Within r²SCAN, B1 Pt8 Rh1 [R3m] is found to have a calculated band gap of 0.00 eV.
Within HSE06, Cu1 Te2 Y1 [P3m1] is found to have a calculated band gap of 1.13 eV. In the lab, Cu1 Te2 Y1 (low-temperature trigonal, P-3m1) shows a band gap of 0.6 eV (ceramic).
Al1 Li1 Mg2 Se4 [I-4] was studied in HSEsol, where its calculated band gap equals 3.62 eV.
Within HSE06, germanane (GeH) [P6_3mc] is found to have a calculated band gap of 1.78 eV.
Within HSE06, Cs8 Mo3 O16 W1 [Pm] is found to have a calculated band gap of 6.33 eV.
Al2 Fe1 Mn1 [Pmmm] was studied in r²SCAN, where its calculated band gap equals 0.00 eV.
CsPbBr3 [Pmmn] was studied in HSEsol, where its calculated band gap equals 4.18 eV.
CsLiAs2O6 [P1] was studied in DD-r2SCANH with spin-orbit coupling, where its calculated band gap equals 7.57 eV.
Within r2SCAN+rVV10, Bi1 Cs1 O2 [Pbcm] is found to have a calculated band gap of 3.05 eV.
Br1 Ir1 Te1 [P3m1] was studied in HSE06, where its calculated band gap equals 2.00 eV.
Cr1 Li1 O2 [I4_1/amd] was studied in r2SCAN+U, where its calculated band gap equals 2.56 eV.
Al1 Br7 Pb1 Sn1 [P3] was studied in optB86b-vdW, where its calculated band gap equals 2.34 eV.
Rb2HgPdF6 [Fm-3m] was studied in r²SCAN, where its calculated band gap equals 0.87 eV.
Ca1 H2 O2 [P-3m1] was studied in HSE06, where its calculated band gap equals 6.13 eV.
Within r2SCAN+U, α-TeO2 [P41212] (no spin) is found to have a calculated band gap of 3.43 eV. Experiment gives TeO2 (α, P41212) an optical gap of 3.75 eV.
Within r²SCAN, Co1 Li2 Si3 [P-6m2] is found to have a calculated band gap of 0.00 eV.
Na1 Rb1 Te1 [P4/nmm] was studied in HSE06, where its calculated band gap equals 2.74 eV.
PbCl2 [P3] was studied in r2SCAN+rVV10, where its calculated band gap equals 4.26 eV. Experiment gives PbCl2 (orthorhombic, Pnma) a band gap of 4.86 eV (5 K, from n=1 and n=2 excitons, assumed hydrogenic, exciton series).
Ga2 Mg3 Si1 Y3 [P-62m] was studied in r²SCAN, where its calculated band gap equals 0.00 eV.
Within HSE06, Rb2 Sb2 Se6 Sn1 [P-3] is found to have a calculated band gap of 1.32 eV.
Within r²SCAN, La4 Os1 Pb2 Y2 [Immm] is found to have a calculated band gap of 0.00 eV.
Within r²SCAN, Bi3 Cu1 Zr5 [P6_3/mcm] is found to have a calculated band gap of 0.00 eV.
Within PBE0, As2 K2 Ni1 [Cmcm] is found to have a calculated band gap of 2.14 eV.
Within r2SCAN+rVV10, half-Heusler MgPdSb is found to have a calculated band gap of 0.00 eV.
Within PBE, full-Heusler Fe2NbAl [Fm-3m] is found to have a calculated band gap of 0.30 eV.
Within HSE06, As1 Bi1 K1 Na1 [P2_1/c] is found to have a calculated band gap of 0.16 eV.
Within HSE06, Cd1 I3 Li1 [R3m] is found to have a calculated band gap of 2.71 eV.
S2 Se1 Zr1 [P2_1/m] was studied in evGW0, where its calculated band gap equals 1.74 eV.
Within r2SCAN+rVV10, SiO2 [P21/c] is found to have a calculated band gap of 5.90 eV. Experiment gives SiO2 (α-quartz, P3121) a band gap of 8.9 eV.
Within r²SCAN, ZrSe [P63/mmc] (no spin) is found to have a calculated band gap of 0.00 eV.
Mo2 N1 Zn1 [P-3m1] was studied in r²SCAN, where its calculated band gap equals 0.00 eV.
Within GW (G₀W₀@r2SCAN), Ba1 Ge1 O4 Sr1 [Pnma] (start: r²SCAN) is found to have a calculated band gap of 6.68 eV.